DFT results

We ran evGW0@r²SCAN on SrCaAl2Si2O8F2 (C2) (-2.25% biaxial strain in the (010) plane) and found that its theoretical smallest direct gap is 8.618 eV.

We ran DFT-LDA on 3R-AlCuO₂ (+1% (101̄0) biaxial strain) and found that its lowest optical phonon at the zone centre (negative if imaginary) is 160.8 cm⁻¹, its mean electronic relative permittivity is 5.693 and its long-wavelength refractive index (mean over directions) is 2.386. In the lab, unstrained AlCuO2 (R-3m) shows an electronic permittivity of 3.6 (single crystal, along c, refractive index from interference fringes).

When tetragonal Al₂BiLaO₆ (I4mm) is calculated with OFR2, the energy of formation is -2.79 eV per atom.

We ran r2SCAN meta-GGA on orthorhombic AsN₃Zn₂ (Cmc2₁) and found that its hole mass (harmonic mean over directions) is 0.930 m_e.

When beta-Sn (I41/amd) (-1.2% uniaxial strain along [100]) is calculated with HSE06 hybrid DFT, the lowest optical phonon at the zone centre (negative if imaginary) is 47.86 cm⁻¹.

When HfTi2Au2NiAl3 (Amm2) is calculated with DFT (PBEsol) (remark: doubtful), the resistivity at 300 K is 152.4 μΩ cm.

When 3R delafossite CuO₂Y (shear strain of +4.5% between the [112̄0] and [11̄00] directions) is calculated with r2SCAN meta-GGA (remark: without LO-TO splitting), the top optical phonon is 679 cm⁻¹.

We ran HSE06 hybrid DFT on cubic Ni₃Si (Pm3̄m) and found that its theoretical band gap is 0.00 eV. Experiment gives it a band gap of 0 eV (metallic, no gap).

When tetragonal CoHf₅ (P4/mmm) is calculated with LDA (VWN), the density of states within about 0.2 eV of the Fermi level is 1.090 states/eV per atom.

We ran r²SCAN-L on Ti3Zr (P-6m2) and found that its energy of formation is 0.06 eV per atom.

We ran DFT (PBEsol) on tetragonal CaGe₂NiRu (I4̄m2) and found that its volume is 16.8 Å³ per atom.

We ran DFT (PBEsol) on monoclinic PbSeSnTe₃Zn₂ (Pm) and found that its lowest optical phonon at the zone centre (negative if imaginary) is 30.93 cm⁻¹.